Computed values

Task: estimate the HSE06 result for AuCu I (-2.4% uniaxial strain parallel to [001]).
Answer: V/N 14.7 Å³ per atom
In experiments on unstrained AuCu (P4/mmm), the volume is 14.39 Å³/atom (diffraction).

Q: What does r2SCAN+SOC give for V5RuGa2 [P-4m2]?
A: The V/N is 13.3 Å³ per atom.

Q: What does HSE06 give for η-Ti3N2 [No. 166] (external pressure of 15 GPa)?
A: The V/N is 10.4 Å³ per atom.

Task: estimate the r2SCAN+SOC result for Ta3Cr [P4/mmm] (-1% biaxial strain in the (100) plane).
Answer: V/N 16.3 Å³ per atom

Task: estimate the r2SCAN result for Au3AsSe4 [No. 215].
Answer: V/N 22.4 Å³ per atom

Q: What does optB88-vdW give for Al2S2Se [No. 71]?
A: The V/N is 19.6 Å³ per atom.

Task: estimate the GAM result for CrB-type scandium monosilicide [No. 63] (-2% uniaxial strain parallel to [010]).
Answer: V/N 16.5 Å³ per atom

Q: What does r2SCAN0+SOC give for BaSrHgP2 [No. 36]?
A: The V/N is 28.2 Å³ per atom.

Task: estimate the PBEsol result for Rb2AcBiS4 [No. 10] (external pressure of 2 GPa).
Answer: V/N 28.6 Å³ per atom

Task: estimate the LDA result for Ti3Fe [Immm].
Answer: V/N 13.9 Å³ per atom

Task: estimate the PBEsol result for Heusler NbNi2Ga [Fm-3m].
Answer: V/N 12.9 Å³ per atom

Task: estimate the rVV10 result for Zr2TaSe4Te2 [P3m1].
Answer: V/N 26.6 Å³ per atom

Task: estimate the LDA result for Mo2NbSi2 [No. 127].
Answer: V/N 14.4 Å³ per atom

Task: estimate the r2SCAN result for ScAgTiS4 [No. 74].
Answer: V/N 20.6 Å³ per atom

Task: estimate the optB88-vdW result for MgCuAl [No. 74] (external pressure of 10 GPa).
Answer: V/N 14.4 Å³ per atom

Task: estimate the PET-OMat-S (machine-learned potential) result for Rh [P63/mmc].
Answer: V/N 14.1 Å³ per atom
Measurements on Rh (Fm-3m) find a volume of 13.75 Å³/atom (diffraction).